DFT results

ordered Cd0.25Zn0.75S (space group P-43m)
functional: LDA
calculated band-gap energy: 1.6 eV
lab value: Cd0.25Zn0.75S (alloy, P63mc): band gap = 3.2 eV (film, optical absorption)

In2GaAl3N6 (space group P31m), P31m order with 33% unlike pairs
functional: PET-MAD-S 1.6+D3(BJ) (machine-learned potential)
transverse wave speed cT in a polycrystalline solid: 4.198 km/s
elastic-constant Debye temperature TD: 607.4 K

ordered Ge0.75Si0.25 (space group P3m1), +1.5% biaxial strain in the (0001) plane
functional: r²SCAN
E(ε) − E(0): 5.446 meV atom⁻¹
⟨σ∥⟩ (tension positive): 2.782 GPa

rocksalt tin selenide, +0.75% uniaxial strain along [001]
functional: r²SCAN
E(ε) − E(0): 0.611 meV atom⁻¹
applied uniaxial stress (σ > 0 for tension): 0.949 GPa

CaPbSn2O6 (space group P4/mmm)
functional: MACE-MPA-0 (machine-learned potential)
isotropic shear modulus μ (Hill approximation): 80.95 GPa
VRH Young's modulus: 205.6 GPa
elastic modulus C11: 274.9 GPa
elastic modulus C12: 86.95 GPa
elastic modulus C13: 84.75 GPa
elastic modulus C33: 275.5 GPa

HfTi2VO8 (space group Pm), +2.4% uniaxial strain along [100], other dimensions held
functional: r²SCAN
highest spin magnetic moment among all atomic sites: 0.787 μ_B
E(ε) − E(0): 5.037 meV atom⁻¹
applied uniaxial stress (σ > 0 for tension): 6.132 GPa

Ge9Si5 (space group R3m), +0.8% biaxial strain in the (0001) plane
functional: GFN1-xTB (tight binding)
E(ε) − E(0): 1.384 meV atom⁻¹
⟨σ∥⟩ (tension positive): 1.164 GPa

La2PtAlSn2 (space group Imm2), +2.4% biaxial strain in the (001) plane
functional: SevenNet-l3i5 (machine-learned potential)
E(ε) − E(0): 6.264 meV atom⁻¹
⟨σ∥⟩ (tension positive): 1.473 GPa

monoclinic arsenic telluride
functional: r2SCAN+D4
calculated band-gap energy: 0.5 eV
lab value: band gap = 1.0 eV (298 K)

ordered ZrS1.5Se0.5 (space group P3m1)
functional: LDA
lowest q = 0 optical phonon frequency ν_opt (minus sign if imaginary): 33.78 1/cm

CuGaSSe (space group P3m1)
functional: GGA-PBEsol
DOS within ~0.2 eV of EF: 0.243 states/eV per atom
average Fermi velocity: 2.410 10⁵ m/s

AlB3N2As2 (space group R3m)
functional: RPBE
DOS within ~0.2 eV of EF: 0.035 states/eV per atom